Within r2SCAN meta-GGA, orthorhombic SrMgSnSe$_4$ (Fdd2) is found to have a mean atomic volume of 29 Å³ per atom. In the lab, it shows a volume of 28.47 Å³/atom (293 K, diffraction).

chalcopyrite ZnSnAs$_2$ was studied in r²SCAN+D3, where its bulk modulus equals 65 GPa.